Computed values

La₂O₂Se [P-3m1, #164], under an applied pressure of 2 GPa; DFT (LDA); calculated smallest valence-to-conduction band gap at the same k-point: 2.502 eV
Sc3N2 [R-3m]; DFT-HSE06; enthalpy of formation: -1.65 eV per atom
SnPb₄Se₄Te [R3m, #160]; optB86b-vdW; volume: 29.7 Å3/atom
Si₃Ge₂Sn [I-4m2, #119], -2.4% [001] uniaxial strain; DFT-PBEsol; volume: 22.7 Å3/atom
Hg₄SSeTe₂ [I-42m, #121], +1.2% [110] uniaxial strain; PET-OMat-S+D3(BJ) (machine-learned potential); volume: 31.4 Å3/atom
Hf₃CO₂ [I4/mmm, #139]; DFT-r2SCAN; enthalpy of formation: -1.93 eV per atom
Y₂In₂Se₃S₃ [P1, #1]; SevenNet-0 (machine-learned potential); GH: 12.89 GPa; VRH Young's modulus: 35.75 GPa; maximum zone-centre phonon frequency ω_max of the modelled cell: 279.3 cm⁻¹; excess enthalpy over a mechanical mixture of R3c YInSe₃ and R3c YInS₃: 5.663 meV/atom; Poisson's ratio νH in the Hill approximation: 0.387; polycrystalline longitudinal sound velocity: 3.873 km s⁻¹
AgCuZnSiTe₃Se [P1, #1]; r2SCAN+D4; volume: 26.4 Å3/atom
NbCdBr4 [C2/m], on the lattice of NbCdI4; DFT (LDA); mean density of states in a window of roughly ±0.2 eV centred on EF: 0.654 states/eV per atom
BaInGeH [P3m1, #156]; HISS; volume: 23.7 Å3/atom
Cr₃Cu₂ [I4/mmm, #139], under an applied pressure of 4 GPa; DFT-PBEsol (remark: doubtful); mean density of states in a window of roughly ±0.2 eV centred on EF: 0.856 states/eV per atom; spin polarisation of the electronic states near the Fermi level: 23.10 %; largest atomic spin magnetic moment: 0.914 μB
TaNiCu [P-6m2, #187]; MACE-MPA-0 (machine-learned potential); volume: 13.6 Å3/atom
L21 NbRu₂Al, +1.5% [111] uniaxial strain; HISS (remark: doubtful); calculated smallest valence-to-conduction band gap at the same k-point: 0.870 eV
ScZrRuPt [F-43m, #216], +2% (001) biaxial strain; DFT-PBEsol; mean density of states in a window of roughly ±0.2 eV centred on EF: 0.632 states/eV per atom; ⟨vF⟩: 4.850 10⁵ m/s; half-trace of the in-plane stress tensor (compression negative): 1.508 GPa
ScNiAs [F-43m, #216]; HLE17 (remark: doubtful); electron effective mass: 0.98 mₑ
SrP [P-62m]; DFT-PBEsol; volume: 27.5 Å3/atom; vs measured: volume 28.14 Å³/atom (diffraction)